Calculated properties

crystal; space group; case; theory; remark; result; expt.
half-Heusler ZrNiBi; -; (110) facet, slab thickness = 8.8 Å; GGA-PBEsol; -; calculated band gap 0.00 eV; -
Fe₆Ga₂B; P31m; neutral vacancy on the Ga sublattice (V_Ga), 27-atom simulation cell, with respect to the elemental phases; BEEF-vdW; doubtful: it includes the strain energy of another functional's geometry; formation energy 2.14 eV; -
Co₂Pt; -; (001)-oriented slab, approx. thickness 11 Å, Fe instead of the outermost Co; GGA-PBEsol; -; work function 5.08 eV; -
HfRhPdSn; F4̄3m; neutral vacancy on the Hf sublattice (V_Hf), 32-atom simulation cell, with respect to the elemental phases; HSE; doubtful: it includes the strain energy of another functional's geometry; formation energy 2.46 eV; -
Hf₃CoPt₂Ge₃; Amm2; -; DFT-LDA; -; density of states within about 0.4 eV of the Fermi level 0.582 states/eV per atom; -
Sc4Rh3Cu; P4/mmm; (110) surface, 6.7 Å film; SevenNet-l3i5 (machine-learned potential); -; surface energy 1.07 J/m²; -
MgLa2VO6; R-3; (11-20) surface, 5.5 Å film; PET-OMat-S (machine-learned potential); -; surface energy 0.83 J/m²; -
hafnium oxide (HfO₂); Pmn2₁; -; r²SCAN; -; calculated smallest direct gap 4.643 eV; HfO2 (monoclinic, P21/c): smallest direct gap = 5.61 eV (powder, 300 K, diffuse reflectance)
LaIrNi₂; R3m; -; HSE12s; -; density of states within about 0.4 eV of the Fermi level 0.457 states/eV per atom; -
NiAu₂Zn; P4/mmm; neutral interstitial N atom (Nᵢ), periodic cell with 32 atoms; HSE; -; density of states within about 0.4 eV of the Fermi level 0.293 states/eV per atom; -
WPd₇; I4/mmm; Pt substitutional on Pd (Pt_Pd) (next to 8 Pd and 4 W), substitution level 1/28; HSE; -; density of states within about 0.4 eV of the Fermi level 0.552 states/eV per atom; -
In₄AlN₃P₂; R3m; (112̄0) facet, slab thickness = 7.3 Å; HSE; -; electron affinity 4.19 eV; -
Sr6As2PAt3; C2/m; -; GGA-PBEsol; doubtful: two programs disagree under PBEsol; electron effective mass 0.17 electron masses; -
BaMgPt₂Zn; I4̄m2; neutral vacancy on the Mg sublattice (V_Mg), periodic cell with 25 atoms; GGA-PBEsol; -; density of states within about 0.4 eV of the Fermi level 0.338 states/eV per atom; -
In₄Al₂N₃P₃; Cm; -; HSE; -; density of states within about 0.4 eV of the Fermi level 0.064 states/eV per atom; -
alpha-quartz silica; P3₂21; -; GGA-PBEsol; -; "lattice constant a 4.950 Å; lattice constant c 5.442 Å"; a = 4.913, c = 5.405 Å (α-quartz)
Ru2CoCu; P-6m2; -; GGA-PBEsol; -; "density of states within about 0.4 eV of the Fermi level 1.117 states/eV per atom; spin polarisation near the Fermi level 11.66 %; largest spin moment on one atom 0.802 μB"; -
Au₃Ag₂In; Pmmn; -; GGA-PBEsol; without LO-TO splitting; highest zone-center phonon 162 cm⁻¹; -
TiMn2O6; P-31m; (10-10) surface, 16.5 Å film; r²SCAN+rVV10; not the ground state; largest spin moment on one atom 2.574 μB; -
YWN₃; Ama2; (100) facet, slab thickness = 7.5 Å; DFT-LDA; doubtful: it includes the strain energy of another functional's geometry; surface energy 1.59 J/m²; -
IrCo2Ni; -; (11-20) film, about 8 Å thick, with Pt for the outermost Co; r²SCAN; doubtful: the cells may differ in a second way, such as a distortion that only some of them made, so their differences needn't come from the stated change; work function 4.70 eV; -
alpha-TeVO₄; -; (001) facet, slab thickness = 12.1 Å; r²SCAN+rVV10; -; electron affinity 4.42 eV; -
Mo₄S₅Se₂Te; -; neutral Te-on-Se antisite (Te_Se) (site 2 of 2) in a sheet, periodic cell with 36 atoms; r²SCAN; -; "height between the outermost atoms 3.676 Å; mean outward shift of the defect site's first shell of neighbours 0.005 Å; largest shift of a host atom 0.061 Å"; -
Pt3Cu5; Cmmm; Zn substituting for Cu (site 1 of 3), 1 in 20; HSE; -; density of states within about 0.4 eV of the Fermi level 0.351 states/eV per atom; -